DFT results

Q: What does GFN1-xTB (tight binding) give for GeSi<sub>5</sub>C<sub>6</sub> [P31m, trigonal] ((10-10)-plane biaxial strain: +1%, cell clamped out of plane)?
A: The CBM effective mass is 0.52 m0.

Q: What does SCAN give for Li<sub>2</sub>TaNbO<sub>6</sub> [R-3, rhombohedral] (remark: doubtful: it includes the strain energy of another functional's geometry)?
A: The E<sub>form</sub> is -2.9 eV atom⁻¹.

Q: What does PBE give for Sn<sub>2</sub>CSe<sub>6</sub> [C222, orthorhombic]?
A: The cell length a is 6.601 Å, the b is 13.08 Å, the cell length c is 7.314 Å, the density is 3.803 g/cm³, the average nearest-neighbor distance is 2.270 Å and the shortest bond length from C to its first coordination sphere is 2.010 Å.

Q: What does PBEsol give for Mo2SbS2 [P21/m] (-3% biaxial strain in the (001) plane, other dimensions held)?
A: The average nearest-neighbor distance is 2.417 Å, the shortest bond length from S to its first coordination sphere is 2.324 Å and the longest S bond length in the first coordination shell is 2.508 Å.

Task: estimate the PBEsol result for trogtalite (cobalt diselenide).
Answer: average volume per atom 16 Å³ per atom
When it is measured, the volume is 16.76 Å³/atom (diffraction).

Q: What does vdW-DF give for monoclinic Li<sub>2</sub>MnO<sub>3</sub> (biaxially strained by -3% in the (001) plane) (remark: doubtful)?
A: The CBM effective mass is 3.75 m0.

Q: What does LDA give for Pd2Au [Cmcm] (at 8 GPa)?
A: The density of states within about 0.2 eV of the Fermi energy is 1.204 states/eV per atom.

Q: What does PBE give for MnCoPdNi [Pmmm, orthorhombic] (biaxially strained by -3% in the (100) plane)?
A: The longest Mn bond length in the first coordination shell is 2.630 Å and the ε<sub>⊥</sub> (normal to the (100) plane) is 3.923 %.

Task: estimate the PBE result for W<sub>3</sub>MoO<sub>12</sub> [Pmm2, orthorhombic] (biaxially strained by +1.5% in the (001) plane).
Answer: cell length a 5.427 Å, b 10.86 Å, cell length c 3.962 Å, density 5.968 g/cm³, average nearest-neighbor distance 1.847 Å and shortest bond length from W to its first coordination sphere 1.776 Å

Q: What does r2SCAN give for TiCoAl<sub>2</sub> [Fm-3m, cubic]?
A: The average volume per atom is 14 Å³ per atom.

Task: estimate the r2SCAN result for W<sub>3</sub>MoS<sub>4</sub>Te<sub>4</sub> [P3m1, trigonal] (remark: doubtful: the gap is so narrow that the bands may be crossed or inverted).
Answer: calculated band-gap energy 0.0 eV

Task: estimate the HSE06@PBE result for InAl<sub>3</sub>N<sub>4</sub> [Cm, monoclinic] ([010] axis strained uniaxially by -3%).
Answer: calculated band-gap energy 3.3 eV

Task: estimate the r2SCAN result for Cd<sub>4</sub>ZnS<sub>3</sub>Se<sub>2</sub> [R3m, rhombohedral] (biaxially strained by +2.4% in the (0001) plane).
Answer: calculated band-gap energy 1.1 eV

Task: estimate the PET-MAD-S 1.6 (machine-learned potential) result for Ru<sub>7</sub>Pt<sub>3</sub> [Amm2, orthorhombic] (remark: without LO-TO splitting).
Answer: ω<sub>max</sub>(Γ) 238 cm^-1

Task: estimate the MACE-MPA-0 (machine-learned potential) result for IrAl2 [P4/mmm] (+1.5% uniaxial strain along [110]).
Answer: average volume per atom 17 Å³ per atom

Q: What does PBEsol give for CsPbBrCl<sub>2</sub> [P4/mmm, tetragonal] (biaxially strained by -2% in the (100) plane)?
A: The harmonic mean of the directional hole effective masses is 0.133 m0, the strain energy E<sub>s</sub> is 6.726 meV atom⁻¹ and the ⟨σ<sub>∥</sub>⟩ (tension positive) is -1.398 GPa.

Q: What does PBEsol give for Be12V [I4/mmm] (+1% biaxial strain in the (001) plane)?
A: The density of states within about 0.4 eV of the Fermi energy is 0.234 states/eV per atom, the spin polarisation near the Fermi level is 0.87 %, the max. atomic spin moment m<sub>s</sub> is 0.370 Bohr magnetons, the strain energy E<sub>s</sub> is 1.583 meV atom⁻¹ and the ⟨σ<sub>∥</sub>⟩ (tension positive) is 3.370 GPa.

Task: estimate the rVV10 result for WZr<sub>3</sub>Te<sub>8</sub> [P-6m2, hexagonal].
Answer: average volume per atom 30 Å³ per atom

Q: What does r2SCAN give for Ru5Co [P-3m1]?
A: The density of states within about 0.4 eV of the Fermi energy is 0.882 states/eV per atom, the spin polarisation near the Fermi level is -8.42 % and the max. atomic spin moment m<sub>s</sub> is 1.722 Bohr magnetons.

Q: What does HSE06 give for manganese monotelluride [P6<sub>3</sub>/mmc, hexagonal] (4 GPa)?
A: The net spin moment is 0.0 μ_B/atom.

Q: What does PET-OMat-S (machine-learned potential) give for TiW<sub>2</sub>NbSi<sub>4</sub> [Pmm2, orthorhombic] (remark: without LO-TO splitting)?
A: The ω<sub>max</sub>(Γ) is 414 cm^-1.

Task: estimate the PBE result for Ta4WC5 [I4/m] (+4.5% uniaxial strain along [001], other dimensions held) (remark: doubtful).
Answer: strain energy E<sub>s</sub> 37.91 meV atom⁻¹

Task: estimate the PBEsol result for a two-dimensional structure of tantalum(IV) selenide (uniaxial strain of +1% in the sheet plane, transverse to the shortest primitive vector).
Answer: average nearest-neighbor distance 2.587 Å, vertical distance between the top and bottom atoms 3.332 Å, shortest bond length from Se to its first coordination sphere 2.587 Å, longest Se bond length in the first coordination shell 2.596 Å and resulting in-plane strain in the transverse direction -0.349 %

Task: estimate the PBE result for MgZnO<sub>2</sub> [P-4m2, tetragonal] (biaxially strained by +1.2% in the (001) plane).
Answer: ε<sub>⊥</sub> (normal to the (001) plane) -1.855 %

Q: What does HSE06@PBE give for magnesium monoxide (biaxially strained by -2.4% in the (111) plane)?
A: The calculated E<sub>g</sub>^dir is 6.569 eV.
In experiments on unstrained MgO (Fm-3m), the band gap is 7.7 eV (direct, optical).

Task: estimate the PBE result for a two-dimensional structure of Al<sub>3</sub>P<sub>2</sub>N.
Answer: ionisation energy 4.7 eV

Q: What does rev-vdW-DF2 give for CdGeO<sub>2</sub> [Pnma, orthorhombic]?
A: The average volume per atom is 15 Å³ per atom.

Task: estimate the PBEsol result for Li<sub>3</sub>Ni<sub>3</sub>TeO<sub>8</sub> [R-3m, rhombohedral].
Answer: density of states within about 0.4 eV of the Fermi energy 0.239 states/eV per atom, spin polarisation near the Fermi level 71.93 % and max. atomic spin moment m<sub>s</sub> 1.268 Bohr magnetons

Task: estimate the WC result for alpha-quartz germanium(IV) oxide ([1-100] axis strained uniaxially by -1.5%) (remark: doubtful).
Answer: harmonic mean of the directional hole effective masses 6.401 m0

Task: estimate the PBEsol result for alpha-elemental tin [Fd-3m, cubic].
Answer: density of states within about 0.2 eV of the Fermi energy 0.098 states/eV per atom

Q: What does PBE give for indium monoarsenide ((001)-plane biaxial strain: +2%, cell clamped out of plane) (remark: without LO-TO splitting)?
A: The ω<sub>max</sub>(Γ) is 191 cm^-1.
As measured, unstrained InAs (zinc blende, F-43m) has a highest zone-centre phonon of 217.3 cm⁻¹ (300 K, Raman).

Q: What does LDA give for Sn4SSeTe2 [Pm]?
A: The average volume per atom is 28 Å³ per atom.